ordered Sn$_{0.5}$Si$_{0.5}$O$_{2}$ (Cc) by GGA-PBE → conduction-band effective mass 0.71 m_e
Bi$_{3}$V$_{3}$N$_{8}$ (Pm) by GGA-PBE → theoretical minimum direct band gap 0.786 eV
Ca$_{3}$CdCu$_{2}$O$_{6}$ (P2/m) by PBE+D3(BJ) → theoretical bandgap energy 0.0 eV
wurtzite indium(III) antimonide (P6$_{3}$mc), -0.5% (0001) biaxial strain by PET-OMAD-S+D3(BJ) (machine-learned potential) → volume per atom 33 Å^3/atom; vs measured: unstrained InSb (F-43m): volume 33.98 Å³/atom (diffraction)
chromium mononitride (I4/mmm), +1% (001) biaxial strain by GGA-PBEsol → a-axis length 2.913 Å, c-axis lattice parameter 4.048 Å, calculated density 6.381 g/cc, mean nearest-neighbour distance 2.024 Å, shortest Cr–neighbor distance in the first coordination shell 2.024 Å, distance from Cr to its farthest first-shell neighbor 2.060 Å; vs measured: unstrained CrN (B1, Fm-3m): density 6.1 g/cm³ (X-ray density)
wurtzite LiF (P63mc), at 6 GPa by GGA-PBEsol → volume per atom 9 Å^3/atom; vs measured: LiF (Fm-3m) at ambient pressure: volume 8.17 Å³/atom (diffraction)
Zr$_{2}$TaN$_{3}$ (P$\bar{3}$m1) by PET-OMat-S (machine-learned potential) (remark: without LO-TO splitting) → highest Γ-point phonon frequency 516 cm^-1
α-quartz silicon dioxide (P3$_{2}$21), -0.75% (11$\bar{2}$0) biaxial strain by r²SCAN+D3(BJ) → theoretical minimum direct band gap 6.852 eV; vs measured: unstrained SiO2 (P42/mnm): optical gap 8.75 eV (single crystal, 290 K, optical absorption threshold)
HfMoSi$_{4}$ (Cmme) by r²SCAN → volume per atom 15 Å^3/atom
BaSrNb$_{2}$O$_{6}$ (Fm$\bar{3}$m), lattice parameters set to BaSrTi$_{2}$O$_{6}$ values by LDA → DOS within ~0.2 eV of E$_{F}$ 0.227 states/eV per atom
Na$_{4}$MoWO$_{8}$ (F$\bar{4}$3m), ε_[110] = +1.2%, uniaxial by optB88-vdW (remark: doubtful) → conduction-band effective mass 7.42 m_e
ordered Hf$_{0.5}$Ti$_{0.5}$O$_{2}$ (P2$_{1}$/m) by GGA-PBE → theoretical minimum direct band gap 2.856 eV
tetragonal germania, ε_[001] = -2.4%, uniaxial by rigid-ion Morse (force field) → energy relative to the unstrained structure 8.429 meV per atom, σ (uniaxial, tension positive) -12.20 GPa
RbAlO2 (Fd-3m), +3% biaxial strain in the (110) plane by GGA-PBE → average in-plane normal stress (+ tensile, − compressive) 5.192 GPa
Ti3GeO8 (Cmmm) by GFN1-xTB (tight binding) → volume per atom 9 Å^3/atom
Sc2O2Se (I4/mmm), at 10 GPa by GGA-PBE → hole eff. mass (directional harmonic avg.) 0.466 m_e
cadmium telluride, +2.4% (001) biaxial strain by PET-OMAD-S (machine-learned potential) → volume per atom 35 Å^3/atom; vs measured: unstrained CdTe (F-43m): volume 34.01 Å³/atom (diffraction)
hexagonal close-packed yttrium by LDA → lowest optical phonon frequency at Γ (imaginary shown as negative) 86.02 cm^-1
ordered HgSe$_{0.25}$S$_{0.75}$ (P$\bar{4}$3m) by GGA-PBEsol → calculated density 7.717 g/cc, mean nearest-neighbour distance 2.565 Å, a-axis length 5.947 Å, average distance from the Hg site to its 4 nearest neighbors 2.576 Å
InAl3P4 (Pm) by PBE0@PBE → theoretical bandgap energy 2.9 eV
half-Heusler ErNiSb (F-43m), -0.75% biaxial strain in the (001) plane by GGA-PBEsol → calculated density 9.534 g/cc, mean nearest-neighbour distance 2.699 Å, shortest Sb–neighbor distance in the first coordination shell 2.699 Å, distance from Sb to its farthest first-shell neighbor 2.699 Å, strain component in the direction normal to (001) 0.377 %
In$_{6}$Ga$_{2}$Se$_{5}$S$_{3}$ (Pm), -0.8% (001) biaxial strain by LDA → volume per atom 26 Å^3/atom
Au$_{2}$Ni$_{3}$Sb$_{2}$ (Cm) by GGA-PBE → theoretical bandgap energy 0.0 eV
CdZnO2 (P-4m2) by WC → volume per atom 14 Å^3/atom